InSbNb2O8 (space group C2); r²SCAN; mean atomic volume: 12.1 Å3/atom
YCuW2O8 (space group P-1); r²SCAN; mean atomic volume: 12.9 Å3/atom; vs measured: YCuW2O8 (P1): volume 12.59 Å³/atom (diffraction)
WAlO$_{4}$ (space group C2/m); r2SCAN+rVV10; mean atomic volume: 9.8 Å3/atom; vs measured: volume 9.78 Å³/atom (diffraction)
BaMgIn$_{3}$Ga (space group P3m1); SOGGA11; mean atomic volume: 30.4 Å3/atom
KAgReBr3Cl3 (space group P1); GGA-PBEsol; mean atomic volume: 29.6 Å3/atom
half-Heusler TiPtGe (space group F$\bar{4}$3m); HSE; mean atomic volume: 17.4 Å3/atom
Ta$_{3}$NbNi$_{12}$ (space group Immm); r²SCAN; mean atomic volume: 12.0 Å3/atom
HfTi$_{4}$N$_{5}$ (space group I4/mmm); r²SCAN; mean atomic volume: 10.0 Å3/atom
Sc2GaBN4 (space group P1); PET-MAD-S 1.6 (machine-learned potential); mean atomic volume: 11.9 Å3/atom
MgCd$_{2}$HgSe$_{4}$ (space group I$\bar{4}$2m); PET-OMat-S (machine-learned potential); mean atomic volume: 29.3 Å3/atom
Hf$_{8}$Sn (space group I4/mmm); GGA-PBEsol; mean atomic volume: 21.4 Å3/atom
TaV$_{7}$Cr$_{2}$Mn$_{2}$ (space group I4mm); r²SCAN; mean atomic volume: 12.8 Å3/atom
Cs$_{2}$Rb$_{2}$AsI (space group Cm); r²SCAN; mean atomic volume: 56.1 Å3/atom
Hg$_{3}$SSe$_{2}$ (space group Cc); r²SCAN; mean atomic volume: 28.5 Å3/atom
La$_{2}$NiPdZn (space group Cm); r²SCAN; mean atomic volume: 21.7 Å3/atom
Ti$_{6}$GaC (space group R$\bar{3}$); GGA-PBEsol; mean atomic volume: 15.1 Å3/atom
RbAgC$_{2}$ (space group P4/mmm); AM05; mean atomic volume: 27.2 Å3/atom
Hf$_{2}$TaSe$_{6}$ (space group R$\bar{3}$); r2SCAN+D3(BJ); mean atomic volume: 23.9 Å3/atom
Rb$_{3}$Mn$_{2}$Br$_{7}$ (space group I4/mmm); GGA-PBEsol (remark: not the ground state); mean atomic volume: 31.6 Å3/atom
BaBePH (space group P3m1); GGA-PBEsol; mean atomic volume: 16.8 Å3/atom
Sc$_{2}$Ir$_{3}$Zn (space group P$\bar{3}$m1); r²SCAN; mean atomic volume: 15.5 Å3/atom
LaSbO$_{2}$Te (space group I4mm); r²SCAN; mean atomic volume: 20.3 Å3/atom
Ho$_{2}$CN$_{2}$O$_{2}$ (space group P$\bar{3}$m1); SevenNet-l3i5 (machine-learned potential); mean atomic volume: 14.0 Å3/atom
Mg$_{3}$TiRh$_{4}$ (space group R$\bar{3}$m); PET-OMAD-S (machine-learned potential); mean atomic volume: 14.4 Å3/atom
FeCo$_{4}$Pd$_{2}$Pt$_{3}$ (space group Pmm2); EAM (force field); mean atomic volume: 12.9 Å3/atom
PuNiC2 (space group Amm2); PET-OMat-S (machine-learned potential); mean atomic volume: 12.4 Å3/atom
ZrWGe (space group Pnma); SevenNet-0 (machine-learned potential) (remark: doubtful: it relaxed to a cell whose proportions differ from the given one's by over 8%); mean atomic volume: 17.9 Å3/atom
Mg$_{2}$LaPt$_{2}$ (space group I4/mmm); r²SCAN; mean atomic volume: 21.1 Å3/atom
BaInGaO4 (space group Imma); MS-B86bl; mean atomic volume: 15.0 Å3/atom
Co$_{2}$Cu$_{4}$AgAl (space group Pmm2); GGA-PBEsol; mean atomic volume: 12.1 Å3/atom
Pd$_{8}$Bi$_{3}$P (space group Cm); GGA-PBEsol; mean atomic volume: 17.5 Å3/atom
NbNi4P2 (space group P42/mnm); GGA-PBEsol; mean atomic volume: 11.5 Å3/atom